Computed values

## orthorhombic TaNb2WO8 in Cmm2, No. 35
PBEsol results
B_0: 266 GPa

## tetragonal ordered AlSb0.25As0.75 in P-42m, No. 111, neutral aluminum antisite on the arsenic site (Al_{As}) (site 2 of 2), +1.5% biaxial strain in the (001) plane, 64-atom supercell
PBEsol results
remark: doubtful: the moment doesn't fit the electron count, so bands are partly filled on this k-mesh
net magnetic moment of the simulation cell (spin only): 1.754 μB
largest local magnetic moment (spin contribution): 0.200 μB

## monoclinic AuInSn in C2/m, No. 12, (1 1 0) face, 10.7 Å thick film
LDA (VWN) results
remark: doubtful: it includes the strain energy of another functional's geometry
specific surface energy: 0.76 J/m2

## rhombohedral ordered In0.75Ga0.25N in R3m, No. 160, neutral indium self-interstitial (In_{i}), 32-atom simulation cell, with respect to the elemental phases
PET-OMat-S+D3(BJ) (machine-learned potential) results
defect formation enthalpy ΔH_f: 5.47 eV

## rhombohedral Na2BiSbO6 in R3, No. 146
PBE results
a: 5.534 Å
cell parameter along the c axis: 16.25 Å

## CdI2-type NiO2, ultrathin sheet, 2-layer stack
HSE03 results
ionization potential (IP): 9.43 eV

## orthorhombic Na2CrO4 in Cmcm, No. 63, nitrogen-for-oxygen substitution (N_{O}) (3-fold site), dopant: N, 12.5%
r2SCAN results
net magnetic moment of the simulation cell (spin only): 1 μB
largest local magnetic moment (spin contribution): 0.515 μB

## monoclinic TaMnGe4 in C2/m, No. 12
PET-OMat-S (machine-learned potential) results
remark: without LO-TO splitting
ω_max(Γ): 243 cm-1

## M'-YTaO4 in P2/c
PET-OMAD-S (machine-learned potential) results
cell volume per atom: 12.1 Å³/atom
expt.: volume = 12.25 Å³/atom (diffraction)

## trigonal Li2FCl in P3m1, No. 156, (11-20) face, 7.1 Å thick film
optB88-vdW results
E_vac − E_CBM: 1.93 eV

## Ru2Al3, (001) thin film, ~7 Å thick, outermost Al replaced by Co
PBEsol results
net spin moment: 1.07 Bohr magnetons per atom

## rhombohedral TiNbCN in R3m, No. 160, (11-20) face, 6.1 Å thick film
PBE results
remark: doubtful: it includes the strain energy of another functional's geometry
specific surface energy: 2.96 J/m2

## antifluorite Na2O, (1 1 1) face, 12.8 Å thick film
LDA results
remark: doubtful: it includes the strain energy of another functional's geometry
specific surface energy: 0.48 J/m2

## rhombohedral ordered Ge1.5Si1.5N4 in R3, No. 146, selenium-for-nitrogen substitution (Se_{N}) (next to 3 Si), site fraction 1/16
PBEsol results
a: 9.643 Å
cell parameter along the c axis: 5.800 Å
⟨d_NN⟩ (dopant site, 3-fold coordination): 2.292 Å
relative change in mean atomic volume: 6.515 %

## tetragonal SnPbSe2 in P4/mmm, No. 123, neutral selenium-site vacancy (V_{Se}) (next to 2 Pb and 4 Sn), supercell size: 32 atoms
PBEsol results
mean radial displacement of the defect's first coordination shell (positive outward): -0.090 Å
greatest distance moved by any host atom: 0.210 Å

## C38-type MnAlGe
LDA results
net spin moment: 0.56 Bohr magnetons per atom
expt.: saturation moment per atom = 0.567 μB (Cu2Sb type, spontaneous moment)

## rhombohedral ordered AlP0.5As0.5 in R3m, No. 160, (11-20) face, 17.7 Å thick film
PBEsol results
average distance from each atom to its closest neighbor: 2.381 Å
z_max − z_min of the slab's atomic positions: 16.45 Å
minimum distance between any two atoms: 2.323 Å

## hexagonal CsLiS in P6_3/mmc, No. 194, (11-20) face, 8.5 Å thick film
rSCAN results
remark: doubtful: it includes the strain energy of another functional's geometry
specific surface energy: 0.32 J/m2

## rhombohedral ordered Ga0.6Al0.4As in R3m, No. 160, (11-20) face, 8.1 Å thick film
PBE+D3(BJ) results
remark: doubtful: it includes the strain energy of another functional's geometry
specific surface energy: 0.88 J/m2

## orthorhombic NbPS in Immm, No. 71, (0 0 1) face, 12.0 Å thick film
optB88-vdW results
work function φ: 5.38 eV

## monoclinic WMoSe2Te2 in Pm, No. 6
PET-OMat-S+D3(BJ) (machine-learned potential) results
lowest optical phonon frequency at Γ (imaginary shown as negative): 87.79 cm-1

## rhombohedral ScInO3 in R-3, No. 148, (10-11) face, 13.2 Å thick film
MACE-MPA-0 (machine-learned potential) results
specific surface energy: 1.58 J/m2

## rock-salt ZnO in Fm-3m, No. 225, (0 0 1) face, 6.4 Å thick film
PBEsol results
calculated smallest direct gap: 2.297 eV
expt.: bulk ZnO (P63mc): band gap = 3.2 eV (300 K)

## rutile TiO2 in P42/mnm, (001) surface, 14.6 Å film
HSE06 results
calculated smallest direct gap: 3.885 eV
expt.: bulk TiO2 (rutile, P42/mnm): smallest direct gap = 3.2 eV

## L12 Pt3Zn in Pm-3m, (111) surface, 6.7 Å film
r2SCAN+rVV10 results
near-Fermi-level density of states (DOS, window half-width ≈ 0.2 eV): 0.903 states/eV per atom

## monoclinic SnPbPCl in P2/m, No. 10
PBEsol results
calculated energy band gap: 0.00 eV

## cubic SrSnO3 in Pm-3m, No. 221
rigid-ion Morse (force field) results
G_VRH: 92.96 GPa
VRH Young's modulus: 232.5 GPa
elastic constant C11: 288.3 GPa
elastic constant C12: 88.63 GPa
elastic constant C44: 88.63 GPa
Poisson's ratio ν_H in the Hill approximation: 0.250

## tetragonal KLaHf2O6 in I-42m, No. 121, neutral oxygen-site vacancy (V_{O}) (4-fold site), 40-atom simulation cell, with respect to the elemental phases
PBEsol results
remark: doubtful
defect formation enthalpy ΔH_f: 6.47 eV

## orthorhombic ordered Hf0.25Zr0.75O2 in Amm2, No. 38, neutral zirconium-site vacancy (V_{Zr}) (site 1 of 2), supercell size: 24 atoms
LDA results
net magnetic moment of the simulation cell (spin only): 0.002 μB
largest local magnetic moment (spin contribution): 0.001 μB

## orthorhombic CaCdF4 in Pmmn, No. 59
PBE results
a: 3.878 Å
cell parameter along the b axis: 5.493 Å
cell parameter along the c axis: 7.777 Å
ρ_calc: 4.581 g/cc
average distance from each atom to its closest neighbor: 2.375 Å
mean Cd–neighbor distance (8 nearest neighbors): 2.377 Å

## hexagonal TiPdGe in P-62m, No. 189, (10-10) face, 9.5 Å thick film
PBEsol results
average distance from each atom to its closest neighbor: 2.533 Å
z_max − z_min of the slab's atomic positions: 8.155 Å
minimum distance between any two atoms: 2.417 Å

## PdPt3 in Pm-3m
r2SCAN results
θ_D from elastic constants: 242.5 K